Calculated properties

formula  symmetry  case  method  remark  result  measured
EuOBr  P4/nmm  +0.8% uniaxial strain along [001]  HSE06+D3(BJ)  -  magnetic moment 2.00 Bohr magnetons per atom  -
8H-ZnS  -  started as P63mc  PBEsol+D3(BJ)  -  cell volume per atom 18.7 A^3/atom  volume 19.71 Å³/atom (8-layer polytype, diffraction)
SmNiO3  Pm-3m  started as P4/mmm  DFT (PBEsol)  doubtful: the cell's symmetry or starting geometry may have kept it from a lower structure  lattice parameter a 3.729 Å  -
C18H10Cl2O2S2  P-1  -  evGW0@r2SCAN  -  theoretical electronic band gap 3.15 eV  optical gap 2.08 eV (295 K, optical spectroscopy)
Nb2Rh2InSb  I-42d  -  LDA (VWN)  -  theoretical electronic band gap 0.25 eV  -
ScPd5Al4  P4/mmm  -  DFT-LDA  -  average DOS within approximately ±0.2 eV of the Fermi level 0.446 states/eV per atom  -
Pb3CdSeTe3  Cm  at 4 GPa  GFN1-xTB (tight binding)  -  cell volume per atom 27.3 A^3/atom  -
In2H2FBr3  P3m1  -  DFT-LDA  doubtful  conduction-band effective mass 0.51 m₀  -
SnCdS2  P-3m1  on the lattice of SnHgS2  DFT (PBEsol)  -  theoretical electronic band gap 0.00 eV  -
ordered VZr0.5Ti0.5Si2  Pm  -  PET-OMAD-S (machine-learned potential)  -  cell volume per atom 14.4 A^3/atom  -
Ag2CoSnS4  I-4  -0.5% biaxial strain in the (001) plane  AK13  -  maximum local spin moment 2.415 μ_B  -
Sr3MnN3  P63/m  +1% biaxial strain in the (0001) plane  DFT (PBEsol)  -  average DOS within approximately ±0.4 eV of the Fermi level 0.460 states/eV per atom; maximum local spin moment 0.984 μ_B; strain energy per atom 1.020 meV atom⁻¹; mean in-plane stress σ∥ (positive = tensile) 0.882 GPa  -
TiFeIr6  P-6m2  -  DFT (PBEsol)  not the ground state  cell volume per atom 13.7 A^3/atom  -
β-Pu2O3  -  +3.6% uniaxial strain along [11-20]  SOGGA11  -  magnetic moment 2.00 Bohr magnetons per atom  -
GeSe2  I-42d  +2.4% biaxial strain in the (001) plane, other dimensions held  r2SCAN meta-GGA  -  conduction-band effective mass 0.76 m₀  -
VNbCo6  P-6m2  -  r2SCAN meta-GGA  -  average DOS within approximately ±0.2 eV of the Fermi level 0.769 states/eV per atom  -